Simulation summary

- AgCuPdSn in Pmm2: DFT-PBEsol DOS near E_F (about ±0.2 eV) 0.326 states/eV per atom
- AlScLa2S6 in P4/mmm: DFT-r2SCAN direction-averaged hole mass m_h (harmonic mean) 0.500 m0
- ordered AlAs0.5Sb0.5 in P-4m2, using the Ga2AsSb cell parameters: DFT-PBEsol incompressibility 64 GPa
- ordered PtSi0.25Ge0.75 in Pm: DFT-PBEsol density 13.44 g/cc, average distance from each atom to its closest neighbor 2.465 Å, cell parameter a 5.710 Å, cell length b 3.681 Å, c lattice constant 6.036 Å, lattice angle β of the conventional cell 90.18 deg
- Ge2VSbTe5 in P3m1, +0.8% (0001) biaxial strain: rev-vdW-DF2 volume 28.0 Å³ per atom
- Hf2SiC in P4/mmm: DFT (LDA) DOS near E_F (about ±0.2 eV) 0.169 states/eV per atom, average band velocity magnitude at E_F 4.475 10⁵ m/s
- ordered Mg0.2Zn0.8O in C2/m, -1.5% (001) biaxial strain, out-of-plane dimension fixed: rigid-ion Morse (force field) E(ε) − E(0) 6.073 meV/atom, direction-averaged in-plane stress σ_ip (positive for tension) -7.407 GPa
- Sc2AlIn3N6 in P2/m: PET-OMat-S (machine-learned potential) formation enthalpy -0.64 eV/atom
- L12 Pt3Al: AM05 formation enthalpy -0.71 eV/atom [experimental value: Pt3Al (P4/mbm): formation enthalpy -280 kJ/mol (quoted from the de Boer 1988 and Pretorius 1991 compilations)]
- CoPb2TeO6 in Fm-3m: DFT-r2SCAN (remark: not the ground state) DOS near E_F (about ±0.2 eV) 0.599 states/eV per atom, degree of spin polarisation around E_F -100 %, max. atomic spin moment m_s 2.634 μB [experimental value: CoPb2TeO6 (monoclinic ordered double perovskite, P21/c): ordered moment 2.43 μB (for Co, 5 K, neutron powder diffraction)]
- rocksalt SnSe, -2.4% (110) biaxial strain: DFT-PBE E(ε) − E(0) 10.11 meV/atom, direction-averaged in-plane stress σ_ip (positive for tension) -2.500 GPa
- BiNbLi2O6 in R3, +1.5% (0001) biaxial strain: optB88-vdW computed smallest direct gap 1.113 eV
- RuNiSi in F-43m: DFT-PBEsol formation enthalpy 0.03 eV/atom
- Mg2Na4CS2 in P4/mmm: PET-OMat-S (machine-learned potential) lowest zone-center optical phonon frequency (negative if imaginary) 79.91 1/cm
- YSc2Al2N5 in R3m: DFT-PBE volume 10.9 Å³ per atom
- VTaN2 in P3m1: PET-MAD-S 1.6 (machine-learned potential) arithmetic mean of the Voigt and Reuss shear moduli 47.84 GPa, VRH Young's modulus 134.7 GPa, elastic stiffness c11 300.5 GPa, elastic stiffness c12 192.6 GPa, elastic stiffness c13 207.7 GPa, elastic stiffness c33 400.8 GPa
- TaBi2SbO8 in Cmmm: HSE06@PBE computed band-gap energy 1.57 eV
- BaSrF2Cl2 in Imma, +1% uniaxial strain along [010]: PBE+D3(BJ) volume 21.9 Å³ per atom
- InS, 2D sheet, uniaxially strained in-plane by +0.8%, normal to a shortest lattice vector: DFT (LDA) (remark: doubtful) direction-averaged hole mass m_h (harmonic mean) 2.477 m0
- TaInAs2Cl2 in Pm, +0.8% (001) biaxial strain: PBE+D3(BJ) E(ε) − E(0) 0.426 meV/atom, direction-averaged in-plane stress σ_ip (positive for tension) 0.421 GPa
- BiAuNi2 in Fm-3m: DFT-PBEsol DOS near E_F (about ±0.2 eV) 0.546 states/eV per atom, average band velocity magnitude at E_F 5.263 10⁵ m/s
- ReSTe in F-43m: DFT-PBEsol polycrystalline longitudinal sound velocity 3.962 km/s, isotropic aggregate V_S 2.258 km/s, Debye temperature from elastic wave velocities 270.8 K
- ordered Cd0.25Zn0.75O in I-42m: DFT-PBE (remark: doubtful: it includes the strain energy of another functional's geometry) formation enthalpy -1.29 eV/atom
- Co3PtGe4 in Pm: DFT-PBE computed band-gap energy 0.00 eV